Within r2SCAN+rVV10, Sb4Te3 (R-3m) (remark: without LO-TO splitting) is found to have a top zone-centre optical mode of 178 cm⁻¹.
Pu(BH4)2 (R-3m) was studied in r2SCAN (remark: without LO-TO splitting), where its top zone-centre optical mode equals 2536 cm⁻¹.
Sr3AlO4F (I4/mcm) was studied in r2SCAN (remark: without LO-TO splitting), where its top zone-centre optical mode equals 747 cm⁻¹.
ordered AuGaSe1.5S0.5 (C2) was studied in r2SCAN (remark: without LO-TO splitting), where its top zone-centre optical mode equals 338 cm⁻¹.
Within r2SCAN+U, MgNi2IrO6 (R3) (remark: without LO-TO splitting) is found to have a top zone-centre optical mode of 698 cm⁻¹.
Within r2SCAN+U, Zn2Fe3VO8 (C2/m) (remark: without LO-TO splitting) is found to have a top zone-centre optical mode of 666 cm⁻¹.
CoCrSbO6 (P42nm) was studied in r2SCAN+U (remark: without LO-TO splitting), where its top zone-centre optical mode equals 786 cm⁻¹.
Within r2SCAN, CaAl2GeO6 (C2/c) (remark: has imaginary modes; without LO-TO splitting) is found to have a top zone-centre optical mode of 877 cm⁻¹.
CsAgPSe3 (P21/c) was studied in r2SCAN+rVV10 (remark: without LO-TO splitting), where its top zone-centre optical mode equals 457 cm⁻¹. When CsAgPSe3 (P21/c) is measured, the highest zone-centre phonon is 452 cm⁻¹ (powder, far-infrared absorption in a CsI pellet).
Within r2SCAN+U, FeMoO4F (P4/nmm) (remark: has imaginary modes; without LO-TO splitting) is found to have a top zone-centre optical mode of 978 cm⁻¹.
alpha-manganese monoselenide was studied in r2SCAN (remark: without LO-TO splitting), where its top zone-centre optical mode equals 134 cm⁻¹.
cubic KY3F10 was studied in r2SCAN (remark: without LO-TO splitting), where its top zone-centre optical mode equals 500 cm⁻¹.
Co(VO)2(PO4)2 (P21/c) was studied in r2SCAN+U (remark: without LO-TO splitting), where its top zone-centre optical mode equals 1144 cm⁻¹.
C8H11FeO5 (P21/m) was studied in r2SCAN+rVV10 (remark: without LO-TO splitting), where its top zone-centre optical mode equals 3776 cm⁻¹.
CrWO3 (P21/c) was studied in r2SCAN+U (remark: without LO-TO splitting), where its top zone-centre optical mode equals 654 cm⁻¹.
Within r2SCAN, SrAg2GeSe2S2 (C2) (remark: without LO-TO splitting) is found to have a top zone-centre optical mode of 378 cm⁻¹.
Within r2SCAN, Ca(BF4)F (C2/c) (remark: has imaginary modes; without LO-TO splitting) is found to have a top zone-centre optical mode of 1104 cm⁻¹.
Within r2SCAN+rVV10, Cs2SiP2 (Ibam) (remark: without LO-TO splitting) is found to have a top zone-centre optical mode of 475 cm⁻¹.
BaCoF4 (Cc) was studied in PBEsol+U (remark: without LO-TO splitting), where its top zone-centre optical mode equals 472 cm⁻¹.
La2Br5 (P21/m) was studied in r2SCAN+rVV10 (remark: without LO-TO splitting), where its top zone-centre optical mode equals 177 cm⁻¹.
SrLuCuSe3 (Cmcm) was studied in r2SCAN (remark: without LO-TO splitting), where its top zone-centre optical mode equals 188 cm⁻¹.
Within r2SCAN, Bi3In5S12 (C2/m) (remark: without LO-TO splitting) is found to have a top zone-centre optical mode of 338 cm⁻¹.
Li2CdZrF8 (I-4) was studied in r2SCAN (remark: without LO-TO splitting), where its top zone-centre optical mode equals 525 cm⁻¹.
Within r2SCAN+rVV10, CdIn4P4Se (R3m) (remark: without LO-TO splitting) is found to have a top zone-centre optical mode of 331 cm⁻¹.
Within r2SCAN+U, BaFe2(P2O7)2 (P-1) (remark: without LO-TO splitting) is found to have a top zone-centre optical mode of 1220 cm⁻¹.
Within r2SCAN+rVV10, C10H16CdN2O4S4 (P-1) (remark: without LO-TO splitting) is found to have a top zone-centre optical mode of 3140 cm⁻¹.
Ba4MnRuO8 (Cmmm) was studied in r2SCAN+U (remark: without LO-TO splitting), where its top zone-centre optical mode equals 684 cm⁻¹.
Nd2Cu(SO4)2(TeO3)2 (P-1) was studied in r2SCAN (remark: without LO-TO splitting), where its top zone-centre optical mode equals 1190 cm⁻¹.
Within r2SCAN+U, In3CrF6 (R-3) (remark: without LO-TO splitting) is found to have a top zone-centre optical mode of 504 cm⁻¹.
Within r2SCAN+U, double perovskite La2MnTiO6 (remark: without LO-TO splitting) is found to have a top zone-centre optical mode of 672 cm⁻¹.
Within r2SCAN, CuAu I (remark: has imaginary modes; without LO-TO splitting) is found to have a top zone-centre optical mode of 193 cm⁻¹.
MnCr2SnO6 (R3) was studied in r2SCAN+U (remark: without LO-TO splitting), where its top zone-centre optical mode equals 655 cm⁻¹.